Simulation summary

Crystal  Space group  Method  Result  measured
ZrRhSi₃  Cmmm  r2SCAN meta-GGA  density of states at the Fermi energy 0.29 per eV per atom  -
C₈H₁₉AlCl₂N₂  P2₁  r2SCAN+rVV10  N 2p orbital occupancy per atom 3.6; occupied N 2p band center relative to the valence band maximum -4.62 eV; H 1s orbital occupancy per atom 0.6; occupied H 1s band center relative to the valence band maximum -5.39 eV; Al 3p orbital occupancy per atom 0.9; occupied Al 3p band center relative to the valence band maximum -4.02 eV  -
CH₈BeF₄LiNO  P2₁/c  r2SCAN+rVV10  abs(CQ) for Be 0.153 MHz; highest nuclear quadrupole resonance frequency of beryllium 0.083 MHz; C-site Vzz 3.96 ×10²¹ V/m²; ηQ(C) 0.02; O-site Vzz -13.2 ×10²¹ V/m²; ηQ(O) 0.81  -
SrFe(TeO₃)₂  C2/c  r2SCAN+U  ⟨q_Bader⟩(Sr) 1.67 e; ⟨q_Bader⟩(Fe) 1.48 e; ⟨q_Bader⟩(Te) 2.27 e; ⟨q_Bader⟩(O) -1.28 e  -
YRh6Sb4  P-6m2  r2SCAN meta-GGA  R at λ = 450 nm 44 %; R at λ = 550 nm 53 %; R at λ = 633 nm 51 %; R at λ = 650 nm 50 %  -
Sr2MgPd4Al3  P-4m2  r2SCAN meta-GGA  ΔEf -0.73 eV atom⁻¹  -
tritin tetraoxide (Sn₃O₄)  Pbam  r2SCAN meta-GGA  elastic stiffness C11 33.2 GPa; elastic stiffness C12 57.2 GPa; elastic stiffness C13 26.8 GPa; elastic stiffness C22 115 GPa; elastic stiffness C23 43.5 GPa; elastic stiffness C33 188 GPa  -
Ba5Cr3O12F  P63  r2SCAN+U  onset of opposite-spin states below the top of the valence band 2.42 eV; opposite-spin CBM relative to the overall CBM 0.83 eV  -
Ag₂AlGeTe₄  Pmn2₁  r2SCAN+rVV10  density of states at the Fermi energy 0.21 per eV per atom  -
NiPt  Cmm2  r2SCAN meta-GGA  Ni–Ni nearest-neighbor distance 2.43 angstrom; first-neighbor distance r(Ni–Pt) 2.48 angstrom  -
Ti₃TaAl₂  P-3m1  r2SCAN meta-GGA  mean atoms-in-molecules (AIM) basin volume for Ti 12.3 Å3; mean atoms-in-molecules (AIM) basin volume for Ta 22.7 Å3; mean atoms-in-molecules (AIM) basin volume for Al 19.5 Å3  -
Sr₃EuCl₈  I4/mmm  r2SCAN+rVV10  Pugh's ductility index (B/G) 2.54; longitudinal sound velocity 4.20 km s⁻¹; transverse sound velocity 2.14 km s⁻¹; average elastic wave velocity vm 2.39 km s⁻¹; TD 235 K; minimal lattice thermal conductivity (k_min) 0.51 W m-1 K-1  -
Sr₂IrGa₆  P-3m1  r2SCAN meta-GGA  Ir 5d orbital occupancy per atom 8.1; occupied Ir 5d band center relative to the Fermi level -2.73 eV; Ga 4s orbital occupancy per atom 1.2; occupied Ga 4s band center relative to the Fermi level -6.23 eV; Ga 4p orbital occupancy per atom 2.2; occupied Ga 4p band center relative to the Fermi level -3.14 eV  -
C₃₀H₄₈O₂  P-1  r2SCAN+rVV10  ΔEf -0.18 eV atom⁻¹  -
Mn₂VGa  P4/mmm  r2SCAN meta-GGA  average volume per atom 14.1 Å^3/atom  Mn2VGa (Fm-3m): volume = 14.15 Å³/atom (diffraction)
CaNiAl₄  Cmcm  r2SCAN meta-GGA  interband contribution to ε2 at 3 eV 16; interband contribution to ε2 at 5 eV 5.6  -